Simulation summary

According to r²SCAN, Ni2AuCu8 (C2/m, No. 12) has a lattice constant a of 13.08 Å, a lattice constant b of 3.602 Å, a lattice constant c of 5.715 Å, a density of 10.51 g/cm³, a mean distance to the nearest neighbour of 2.480 Å and a β of the conventional cell of 105.1 °.

According to HSE06, Ta on the Sr site (site 1 of 2) in Sr3SbO6 (R-3, No. 148) (1/12 substitution) has a substitution energy of -10.26 eV.

According to PBEsol+SOC, HfVBr6 (P-31m) has a largest spin moment on one atom of 2.464 μB and a largest orbital moment on one atom, in size of 0.014 μB.

According to PBEsol, Zr3Fe (P4/mmm, No. 123) (remark: without LO-TO splitting) has a highest zone-center phonon frequency of 208 cm-1.

According to r²SCAN+rVV10, a neutral Co-on-Si antisite (site 2 of 3) in Ca2CoPt3Si4 (P-4m2) (30-atom cell) (remark: doubtful) has a net spin moment of the cell of 4.344 μB.

According to PBEsol, Zn on the Ga site in Ca5Ga2Al (Fmmm, No. 69) (1/8 substitution) has a density of states within about 0.4 eV of the Fermi level of 0.880 states/eV per atom.

According to HSE06, Cd3HgGe2Te8 (C2) has a calculated band gap of 1.71 eV.

At the LDA level, Ge on the Al site in AgCuAl2S4 (I-42m, No. 121) (1/8 substitution) (remark: doubtful: it includes the strain energy of another functional's geometry) shows a substitution energy of 2.70 eV.

At the r²SCAN level, a neutral Se vacancy (site 7 of 7) in Cd7HgSe7Te (Cm) (32-atom cell) shows a calculated widest gap near the Fermi level of 0.961 eV and a calculated gap between filled and empty levels of 0.961 eV.

At the PBEsol level, La4B2O4N (Cm) shows a formation energy of -2.31 eV/atom.

At the PET-OMat-S+D3(BJ) (machine-learned potential) level, a (110)-oriented surface of B2 ScCo (10.9 Å slab) shows a surface energy of 2.18 J/m2.

At the BEEF-vdW level, a (010)-oriented surface of potassium ditungstate (P21/c, No. 14) (20.6 Å slab) shows an ionization energy of 5.66 eV.

At the r²SCAN level, S on the O site (site 1 of 2) in MgMn2SnO6 (R3, No. 146) (1/24 substitution) (remark: doubtful: the cells may be in different spin or electronic states, so their differences needn't come from the stated change) shows a calculated widest gap near the Fermi level of 0.433 eV and a calculated gap between filled and empty levels of 0.141 eV.

According to MACE-MPA-0 (machine-learned potential), a neutral interstitial O atom in Sr2Pd4SnSb3 (P-4m2, No. 115) (relative to the pure elements, supercell of 30 atoms) has a formation energy of -2.16 eV.

At the HSE03 level, a (10-10)-oriented surface of MgScPt (P-62m, No. 189) (12.3 Å slab) shows a work function of 3.35 eV.

According to PBEsol, La3ZnIn2 (P-3m1, No. 164) has an elastic constant C33 of 97.49 GPa, an elastic constant C44 of 18.08 GPa, a Poisson's ratio (Hill average) of 0.331, a longitudinal speed of sound in a polycrystal of 3.351 km/s, a transverse speed of sound in a polycrystal of 1.683 km/s and an elastic Debye temperature of 184.4 K.

At the r²SCAN level, a neutral Te-on-Mo antisite (site 1 of 2) in BaMo6Te6 (P-6) (26-atom cell) shows a calculated gap between filled and empty levels of 0.181 eV.

According to OFR2, Mg2CoRhSi (Pmc21, No. 26) has a density of states within about 0.4 eV of the Fermi level of 0.499 states/eV per atom.

When undoped MgCu2SiS4 (Pmn21) is measured, the band gap is 3.2 eV (powder, UV/Vis/NIR diffuse reflectance). At the LMBJ level, Cd on the Mg site in wurtzite-stannite MgCu2SiS4 (1/4 substitution) shows a calculated widest gap near the Fermi level of 2.262 eV and a calculated gap between filled and empty levels of 2.262 eV.

At the r²SCAN level, Ga on the Pb site in BaPbHf2O6 (Amm2, No. 38) (1/4 substitution) (remark: doubtful) shows a calculated widest gap near the Fermi level of 1.604 eV.

According to r²SCAN, BaCuAgO2 (C2/c, No. 15) has a hole mass (harmonic mean over directions) of 0.953 m_e and an energy of mixing from BaAg2O2 and BaCu2O2 in the I41/amd structure of -10.36 meV/atom.

According to PBEsol, the (110) surface of La2RhSn4 (Amm2) (6.5 Å film) has a work function of 3.73 eV.

According to r²SCAN, Nb on the Mo site (site 3 of 3) in WMo6 (I4/mmm, No. 139) (dopant: Nb, 16.7%) has a density of states within about 0.4 eV of the Fermi level of 0.491 states/eV per atom.

At the MACE-MPA-0 (machine-learned potential) level, VWCr2 (Fm-3m) (remark: without LO-TO splitting) shows a highest zone-center phonon frequency of 317 cm-1.